First-principles data

Crystal  Space group  Case  Functional  Remark  Volume [Å³/atom]  experimental value
WC-type NbN  P-6m2, No. 187  -  PET-MAD-S 1.6 (machine-learned potential)  -  11.0  volume 10.44 Å³/atom (diffraction)
ordered MoSe₁.₅Te₀.₅  P3m1, No. 156  uniaxial strain ε = +1.2% along [11-20]  PBE+D3(BJ)  -  20.9  -
ordered CdSe₀.₅Te₀.₅  P-4m2, No. 115  (001) in-plane biaxial strain of +2%  Stillinger-Weber (force field)  -  31.4  -
diamond cubic Si  -  -  r2SCAN  -  20.2  volume 20.02 Å³/atom (298 K, diffraction)
BiBaS₂F  P4/nmm, No. 129  -  PET-MAD-S 1.6+D3(BJ) (machine-learned potential)  -  24.5  -
SrKCO₃F  P-6m2, No. 187  (0001) in-plane biaxial strain of -2%  PET-OMat-S+D3(BJ) (machine-learned potential)  -  15.7  unstrained SrKCO3F (P-6m2): volume 16.07 Å³/atom (293 K, diffraction)
zinc-blende InAs  -  uniaxial strain ε = +2% along [111]  r2SCAN  -  28.8  unstrained InAs (F-43m): volume 27.79 Å³/atom (diffraction)
GaLuO₃  P3m1, No. 156  (0001) in-plane biaxial strain of -3.6%  PBEsol  doubtful  11.9  -
GaAl3O6  R3  +1.5% biaxial strain in the (0001) plane  LDA  -  8.8  -
Ga₃PSb₂  C222₁, No. 20  -  PBE  -  26.5  -
rock-salt VC  -  -  r2SCAN  -  8.9  volume 9.14 Å³/atom (diffraction)
ordered Mg₀.₅Hg₀.₅O  P3m1, No. 156  -  r2SCAN  -  14.4  -
ordered MoS₀.₂₅Se₁.₇₅  P3m1, No. 156  (0001) in-plane biaxial strain of +1%  rev-vdW-DF2  -  20.5  -
CrFe₃Ag₃O₈  C2/m, No. 12  -  PBE+U  -  13.4  -
tetragonal zircon VBiO₄  I4₁/amd, No. 141  (001) in-plane biaxial strain of -1.2%  MACE-MPA-0 (machine-learned potential)  -  14.6  unstrained VBiO4 (I41/amd): volume 14.63 Å³/atom (diffraction)
Au₃AgO₂  R-3m, No. 166  -  PBEsol  -  17.2  -
GeHfO₄  P2₁/m, No. 11  -  SevenNet-0 (machine-learned potential)  -  18.2  GeHfO4 (I41/a): volume 10.34 Å³/atom (diffraction)
AlGa₅P₄As₂  Cm, No. 8  (100) in-plane biaxial strain of -4.5%  GFN1-xTB (tight binding)  -  21.5  -
cubic SnBaO₃  -  -  r2SCAN  -  14.1  volume 13.87 Å³/atom (diffraction)
Fe3NiB4  Imm2  -2% uniaxial strain along [001]  MACE-MPA-0 (machine-learned potential)  -  7.7  -
CuCo₇Nb₄  P2/m, No. 10  uniaxial strain ε = +0.5% along [001]  SevenNet-0 (machine-learned potential)  -  12.9  -
Sn₂CoRu  P6/mmm, No. 191  -  MACE-MPA-0 (machine-learned potential)  -  18.5  -
Al₅NiCo₄  P4/m, No. 83  (001) in-plane biaxial strain of -2.4%  PBEsol  -  11.2  -
NiCo₂RuSi₈  Pmmm, No. 47  (001) in-plane biaxial strain of +0.75%  r2SCAN  -  13.3  -